Computed values

PBEsol gives Tl2SeCl4Br2 in I4/mmm, tetragonal (-3% biaxial strain in the (001) plane) a hole mass (harmonic mean over directions) of 0.927 m_e, an energy relative to the unstrained cell of 5.898 meV/atom and a mean in-plane stress, positive in tension of -1.216 GPa. HSE06 predicts that silver tetracyanoborate in P-43m, cubic has a lattice constant a of 5.783 Å, a density of 1.913 g/cm³, a mean distance to the nearest neighbour of 1.306 Å, a shortest distance from N to its first shell of neighbours of 1.151 Å and a longest distance from N to its first shell of neighbours of 1.151 Å. Experiment gives AgBC4N4 (P-43m) a = 5.732 Å (single crystal, single-crystal X-ray diffraction) and a density of 1.964 g/cm³ (cubic, X-ray density). PBEsol gives Ag2CdSiSe3Te in Cm, monoclinic (at 0.5 GPa) an elastic Debye temperature of 181.0 K. r²SCAN+rVV10 gives tetragonal bismuth ferrite (+1.2% uniaxial strain along [110]) a lattice constant a of 3.734 Å, a lattice constant c of 4.659 Å, a density of 8.000 g/cm³, a mean distance to the nearest neighbour of 1.985 Å, a shortest distance from Fe to its first shell of neighbours of 1.832 Å and a longest distance from Fe to its first shell of neighbours of 1.975 Å. As measured, unstrained BiFeO3 (R3c) has a density of 8.31 g/cm³ (polycrystal, pycnometer). TASK gives AuS2Cl in C2221, orthorhombic (-0.5% uniaxial strain along [100]) a hole mass (harmonic mean over directions) of 1.479 m_e. r2SCAN gives intermetallic W6PtAl in Pm-3, cubic a bulk modulus of 297 GPa. HSE06+D3(BJ) predicts that In3Se4 in R-3m (-1.2% uniaxial strain along [1-100]) has a calculated band gap of 0.00 eV. In experiments on In3Se4 (phase not stated), the optical gap is 0.55 eV (approximate, self-doped n-type). LDA predicts that AgGeSeF in P4/nmm (remark: doubtful: it includes the strain energy of another functional's geometry) has a formation energy of -0.77 eV per atom. rMS-RPBEl gives Cd2SnGeAs4 in Ama2, orthorhombic a density of states within about 0.4 eV of the Fermi level of 0.196 states/eV per atom. r2SCAN predicts that InAlPSb in Pmc21, orthorhombic has a lattice constant a of 4.190 Å, a lattice constant b of 7.370 Å, a lattice constant c of 7.029 Å, a density of 4.506 g/cm³ and a mean distance to the nearest neighbour of 2.524 Å. rVV10 gives ZrVS3Se in Pm (+1.5% uniaxial strain along [010]) a magnetic moment of 0.17 μB per atom. r2SCAN gives the indium gallium arsenide In2GaAs3 in C2/m, monoclinic (-1% biaxial strain in the (001) plane) a density of states within about 0.4 eV of the Fermi level of 0.298 states/eV per atom, an energy relative to the unstrained cell of 2.385 meV/atom and a mean in-plane stress, positive in tension of -1.543 GPa.